{"formula": "D022 tantalum trialuminide", "xc": "rev-vdW-DF2", "a-axis lattice constant [angstrom]": 3.845, "cell length c [angstrom]": 8.541, "experiment": "a = 3.84, c = 8.56 Å (DO22)"}
{"formula": "potassium palladium selenide (K2PdSe10)", "sg": "No. 55", "xc": "r2SCAN0", "a-axis lattice constant [angstrom]": 8.503, "lattice parameter b [angstrom]": 16.769, "cell length c [angstrom]": 11.066}
{"formula": "luberoite (Pt5Se4)", "xc": "MS2", "a-axis lattice constant [angstrom]": 6.542, "lattice parameter b [angstrom]": 4.634, "cell length c [angstrom]": 11.098, "β [°]": 101.31, "experiment": "a = 6.577, b = 4.61, c = 11.122 Å (X-ray diffraction, on the paper's own axes)"}
{"formula": "double perovskite tricalcium tungstate", "xc": "vdW-DF2", "a-axis lattice constant [angstrom]": 5.635, "lattice parameter b [angstrom]": 5.915, "cell length c [angstrom]": 9.895, "β [°]": 124.43, "experiment": "a = 5.54, b = 5.79 Å (powder XRD, on the paper's own axes)"}